Simulation summary

In4Ga2AsP5 (Cm) | LDA | average volume per atom 23.5 Å³ per atom
rock-salt YBi (Fm-3m) | PBE | average volume per atom 31.7 Å³ per atom
HfMoO5 (Pmc21) | MACE-MPA-0 (machine-learned potential) | average volume per atom 18.3 Å³ per atom
SrZn2Sb2 (P-3m1) | PBEsol | average volume per atom 26.5 Å³ per atom; vs measured: volume 27.06 Å³/atom (diffraction)